Calculated properties

Zr2TaNbGe2 in Immm, -1.2% biaxial strain in the (001) plane; r²SCAN; average volume per atom: 18.3 A^3/atom
AlB2-type molybdenum diboride, uniaxial strain ∥ [1-100]: +1%; GGA-PBEsol; average volume per atom: 8.7 A^3/atom [observed: unstrained MoB2 (P6/mmm): volume 8.27 Å³/atom (diffraction)]
ordered CdSe0.5Te0.5 in No. 59; SevenNet-l3i5 (machine-learned potential); average volume per atom: 26.2 A^3/atom
MgTiO3 in R-3c; r²SCAN; average volume per atom: 10.2 A^3/atom [observed: MgTiO3 (R-3): volume 10.25 Å³/atom (diffraction)]
Cd3HgZn4Se8 (cadmium mercury zinc selenide) in No. 160; Stillinger-Weber (force field); average volume per atom: 25.1 A^3/atom
In2Se5 (indium selenide) in No. 9; r2SCAN+D3(BJ); average volume per atom: 27.8 A^3/atom
cubic K2SnCl6 in Fm-3m; PET-MAD-S 1.6 (machine-learned potential); average volume per atom: 27.8 A^3/atom [observed: volume 27.64 Å³/atom (diffraction)]
RbCuSe (rubidium copper selenide) in No. 194; PET-MAD-S 1.6 (machine-learned potential); average volume per atom: 26.2 A^3/atom
NiAl3 (nickel trialuminide) in No. 47; r²SCAN; average volume per atom: 13.7 A^3/atom
Ag2Cu4Au3Sn3 intermetallic in No. 156; PET-OMat-S (machine-learned potential); average volume per atom: 17.7 A^3/atom
La3TaS7 (lanthanum tantalum sulfide) in No. 63, ε_biax = +3% in the (001) plane; r²SCAN; average volume per atom: 25.4 A^3/atom
rock-salt mercuric selenide in No. 225; PET-MAD-S 1.6 (machine-learned potential); average volume per atom: 23.9 A^3/atom [observed: HgSe (F-43m): volume 28.07 Å³/atom (diffraction)]
ZrNbZn6 intermetallic in No. 65, P4/mmm-type ordering; GGA-PBEsol; average volume per atom: 15.3 A^3/atom
Sc5RhCu4 intermetallic in No. 123; r²SCAN; average volume per atom: 16.9 A^3/atom
AgSb2Br12 in No. 2, ε_biax = +2.4% in the (001) plane; r2SCAN+D3(BJ); average volume per atom: 31.4 A^3/atom
ZrTi2MoN4 (zirconium titanium molybdenum nitride) in No. 160; r²SCAN; average volume per atom: 10.3 A^3/atom
NaCuCdS2 (sodium copper cadmium sulfide) in No. 156, 4.5 GPa; HSE; average volume per atom: 18.7 A^3/atom
HfZr2Pd4Ge2Si2 in Immm; r²SCAN; average volume per atom: 16.5 A^3/atom
Sb4GaP3As2 in No. 8; PET-MAD-S 1.6 (machine-learned potential); average volume per atom: 24.5 A^3/atom
Fe3As2O8 in No. 2, ε_biax = +2% in the (001) plane; r²SCAN; average volume per atom: 12.8 A^3/atom
Mn7Co in R-3m; GGA-PBEsol; average volume per atom: 10.8 A^3/atom
La3AuN3 (lanthanum gold nitride) in No. 123, uniaxial strain ∥ [100]: +2.25%; r2SCAN+SOC; average volume per atom: 18.6 A^3/atom
Hf2ZrSiO8 in No. 111; GGA-PBEsol; average volume per atom: 10.3 A^3/atom
Sr3Rh7Cu2 intermetallic in No. 166, 2.5 GPa; GGA-PBEsol; average volume per atom: 17.0 A^3/atom